[rVV10] Ge₂InSbTe₅ (P3m1), uniaxial strain ε = +1.5% along [1-100]: mean lateral strain ε_lat = -0.516 %
[r2SCAN] ZrWSi4 (P2): ρ = 7.239 g/cm^3, avg. NN distance rNN = 2.563 Å, lattice parameter a = 4.811 Å, b lattice parameter = 6.615 Å, unit-cell edge length c = 8.377 Å, ∠(a, c) of the conventional cell = 90.83 °
[PBE] ordered Sr₀.₅Ca₀.₅FeO₃ (P4/mmm), +1.5% equibiaxial strain in (100): cell volume per atom = 11.3 Å3/atom
[PET-OMat-S (machine-learned potential)] ordered Na₀.₅Li₀.₅BaAs (P-62m) (remark: without LO-TO splitting): highest-frequency Γ mode without LO–TO splitting = 289 cm-1
[PBEsol] Heusler LuCu2In (Fm-3m): cell volume per atom = 16.7 Å3/atom; vs experiment: volume 17.24 Å³/atom (diffraction)
[SevenNet-l3i5 (machine-learned potential)] chromium nitride (I4/mmm): cell volume per atom = 9.0 Å3/atom; vs experiment: CrN (Fm-3m): volume 8.92 Å³/atom (diffraction)
[HSE06] wurtzite magnesium telluride (P6₃mc): calculated VBM–CBM gap = 3.29 eV; vs experiment: band gap 3.49 eV (β, wurtzite, direct)
[PBEsol] intermetallic WMn (P4/mmm): cell volume per atom = 13.2 Å3/atom